Calculated properties

rhombohedral KBe₂BO₃F₂ (R32), at a pressure of 20 GPa by HSE06@PBE => calculated lowest direct bandgap 10.93 eV [experimental value: KBe2BO3F2 (R32) at ambient pressure: optical gap = 8.43 eV (UV absorption edge)]
GeSiO4 (P63mc) by PBE0+D3(BJ)-ATM => calculated lowest direct bandgap 7.071 eV
HfSnO4 (P-4m2) by HSEsol => calculated lowest direct bandgap 3.234 eV
tetragonal CaPbTi₂O₆ (P4/mmm) by AM05 => calculated lowest direct bandgap 2.046 eV
rutile HfO₂ by revTPSS => calculated lowest direct bandgap 4.023 eV [experimental value: HfO2 (phase not stated): smallest direct gap = 5.9 eV]
1T-HfSe2 (P-3m1) by HSEsol => calculated lowest direct bandgap 2.086 eV [experimental value: smallest direct gap = 2.02 eV (1T, reflectivity)]
hexagonal MoSeTe (P-6m2), +3.6% (0001) biaxial strain, out-of-plane dimension fixed by HSE06@PBE (remark: doubtful: the step to a band edge, which was taken from another method's bands, may not hold here) => calculated lowest direct bandgap 0.786 eV
orthorhombic BaSrTi₂O₆ (Amm2) by HSE06 => calculated lowest direct bandgap 3.807 eV [experimental value: BaSrTi2O6 (alloy, Pm-3m): smallest direct gap = 3.96 eV (film, optical transmittance)]
orthorhombic Ga₃Al₂P₂Sb₃ (Imm2) by PBE => calculated lowest direct bandgap 0.385 eV
hexagonal TiO₂ (P6₂22), -1% (10-10) biaxial strain by B3LYP => calculated lowest direct bandgap 5.254 eV [experimental value: unstrained TiO2 (anatase, I41/amd): smallest direct gap = 3.98 eV (experiment quoted from earlier work)]
orthorhombic TaVO₅ (Cmcm), at a pressure of 6 GPa by HSE06 => calculated lowest direct bandgap 2.478 eV
trigonal HfGeSi₂O₈ (P3m1) by revTPSS => calculated lowest direct bandgap 4.441 eV
Sb4Se3Te3, sheet, -3% biaxial strain in its plane by PBE => calculated lowest direct bandgap 0.586 eV
2H-WTe₂, under uniaxial strain of +1.5% in the [1-100] direction by rev-vdW-DF2 => calculated lowest direct bandgap 0.885 eV
monoclinic Sc₂CoIrO₆ (C2/m) by r2SCAN => calculated lowest direct bandgap 0.947 eV
wurtzite BeO, under uniaxial strain of +3% in the [11-20] direction by r2SCAN => calculated lowest direct bandgap 8.150 eV [experimental value: unstrained BeO (wurtzite, P63mc): band gap = 10.6 eV]
Sr2SnTiO6 (P4/mmm) by PBE0 => calculated lowest direct bandgap 4.431 eV
monoclinic TiSiO₄ (P2), under uniaxial strain of -3.6% in the [010] direction by SCAN => calculated lowest direct bandgap 4.179 eV
MoSnS4 (P-6m2) by HSEsol => calculated lowest direct bandgap 1.461 eV
monoclinic Na₃AlP₂ (C2/c), -4.5% (001) biaxial strain, out-of-plane dimension fixed by HSE06@PBE => calculated lowest direct bandgap 2.706 eV
tetragonal GaInAl₂N₄ (P4/mmm) by PBEsol => calculated lowest direct bandgap 2.285 eV
hexagonal ordered W₀.₇₅Mo₀.₂₅S₂ (P-6m2) by GFN1-xTB (tight binding) => calculated lowest direct bandgap 1.073 eV [experimental value: W0.75Mo0.25S2 (alloy, P63/mmc): band gap = 2.27 eV (1 layer, 300 K, scanning tunnelling spectroscopy)]
tetragonal Cs₂PbSnBr₆ (P4/mmm) by r2SCAN => calculated lowest direct bandgap 1.335 eV
orthorhombic BaSrHfZrO₆ (Pmmm), in the BaSrHfTiO₆ lattice by HSE06 => calculated lowest direct bandgap 5.138 eV